DFT results

Compound, Space group, System, Theory, Remark, Highest Γ-point phonon frequency [cm⁻¹], expt.
SrMgRh2Ge2, P-3m1, -, PBEsol, without LO-TO splitting, 330, -
TaCr2Mn, F-43m, +2.4% (111) biaxial strain, HSE06, without LO-TO splitting, 308, -
anatase titania, -, +1.6% (001) biaxial strain, PBEsol, without LO-TO splitting, 583, "unstrained TiO2 (anatase, I41/amd): highest zone-centre phonon = 639 cm⁻¹ (powder, Raman)"
CuGePTe, R3m, -, HSE06, without LO-TO splitting, 352, -
Au2In2Se3S, Pm, -, PET-MAD-S 1.6+D3(BJ) (machine-learned potential), without LO-TO splitting, 336, -
MgSc2C, R-3m, with the lattice vectors of MgSc2O, HSE06, without LO-TO splitting, 544, -
Al5PBi2Sb2, R3m, -0.8% (0001) biaxial strain, PBEsol, without LO-TO splitting, 409, -
Ca2Cu4SeO3, Cm, -, PBEsol, without LO-TO splitting, 431, -